Crystal  Symmetry  Case  measured  Functional  Result
PdAu  R-3m  +2.4% biaxial strain in the (0001) plane, other dimensions held  -  DFT (PBE)  density of states within about 0.2 eV of the Fermi level 0.680 states/eV per atom; mean Fermi velocity 4.756 10⁵ m/s; energy relative to the unstrained cell 18.01 meV/atom; mean in-plane stress, positive in tension 6.804 GPa
hexagonal tin  P63/mmc, hexagonal  -  -  r2SCAN meta-GGA  density of states within about 0.2 eV of the Fermi level 0.026 states/eV per atom
rhombohedral Sc3YBN5  R3m, rhombohedral  -  -  WC  density of states within about 0.2 eV of the Fermi level 0.020 states/eV per atom
SrIn2Ag  P4/mmm  -  -  DFT (PBEsol)  density of states within about 0.2 eV of the Fermi level 0.360 states/eV per atom; mean Fermi velocity 6.960 10⁵ m/s
rhombohedral Zr3Mo2N5  R-3m, rhombohedral  -1.5% (0001) biaxial strain  -  SCAN  density of states within about 0.2 eV of the Fermi level 0.440 states/eV per atom; energy relative to the unstrained cell 6.235 meV/atom; mean in-plane stress, positive in tension -6.114 GPa
rock-salt HfN  Fm-3m  -  shear modulus = 202 GPa (cubic), Young's modulus = 420 GPa (ceramic, 298 K, stoichiometric, porosity unknown), C11 = 679 GPa (rock salt), C12 = 119 GPa (295 K, neutron scattering)  DFT-LDA  density of states within about 0.2 eV of the Fermi level 0.295 states/eV per atom; mean Fermi velocity 11.15 10⁵ m/s; shear modulus (Hill average) 177.5 GPa; Young's modulus (Hill average) 446.8 GPa; elastic constant C11 689.7 GPa; elastic constant C12 118.4 GPa
CoPtPAs  Pmm2  -  -  WC  density of states within about 0.2 eV of the Fermi level 0.626 states/eV per atom
Mn3PtZn4  Cmmm  -  -  DFT (PBEsol)  density of states within about 0.2 eV of the Fermi level 0.650 states/eV per atom; spin polarisation near the Fermi level -48.48 %; largest spin moment on one atom 3.088 μB
monoclinic HfW3Si3Ge  Pm, monoclinic  -  -  DFT (PBE)  density of states within about 0.2 eV of the Fermi level 0.442 states/eV per atom
tetragonal SiNbN2  I41/amd, tetragonal  -  -  DFT (PBE)  density of states within about 0.2 eV of the Fermi level 0.439 states/eV per atom
Pb2NbZrO6  P4/mmm  +2% biaxial strain in the (001) plane  -  DFT (PBEsol)  density of states within about 0.2 eV of the Fermi level 0.374 states/eV per atom
monoclinic Nb2Se3  P21/m, monoclinic  [100] axis strained uniaxially by +2.4%  -  r2SCAN meta-GGA  density of states within about 0.2 eV of the Fermi level 0.453 states/eV per atom